DFT results

Co₆Sn₂B (space group Fm3̄m, no. 225) | r2SCAN | ΔE_f 0.09 eV per atom
Sm₂MnTiO₆ (space group P2₁/c, no. 14) | r2SCAN | ΔE_f -3.34 eV per atom
KAlTe₂ (space group I4/mcm, no. 140) | r²SCAN+rVV10 | ΔE_f -0.95 eV per atom
augelite Al₂(PO₄)(OH)₃ | r2SCAN | ΔE_f -2.35 eV per atom
TbYAl (space group Pnma, no. 62), ISPIN = 1 | r2SCAN | ΔE_f -0.34 eV per atom
Sc₆Sb₅Se (space group C2/m, no. 12) | r2SCAN | ΔE_f -1.24 eV per atom
Nb3VO8 (space group Cm) | r2SCAN | ΔE_f -2.76 eV per atom
FePSe (space group P2₁/c, no. 14) | r2SCAN | ΔE_f -0.39 eV per atom
LiCaBO₃ (space group Pbca, no. 61) | r2SCAN | ΔE_f -2.87 eV per atom
MgSnO₃ (space group Pm3̄m, no. 221) | r2SCAN | ΔE_f -1.66 eV per atom
Cu3(AsO4)2 (space group P-1) | r²SCAN+U | ΔE_f -1.18 eV per atom [measured: Cu3(AsO4)2 (P21/c): formation enthalpy = -1.2139 eV/atom (298 K)]
Ca₂MnTaO₆ (space group P2₁/m, no. 11) | r2SCAN | ΔE_f -3.03 eV per atom
Zr₅NiSb₃ (space group P6₃/mcm, no. 193) | r2SCAN | ΔE_f -0.80 eV per atom
Cd₃SiO₅ (space group P4̄3m, no. 215) | r2SCAN | ΔE_f -1.80 eV per atom
Lu₄Zr₃O₁₂ (space group P1̄, no. 2) | r2SCAN | ΔE_f -3.82 eV per atom
rocksalt LaSb | r²SCAN+rVV10 | ΔE_f -1.52 eV per atom [measured: formation enthalpy = -261.1 kJ/mol (300 K, direct-reaction isoperibol calorimetry)]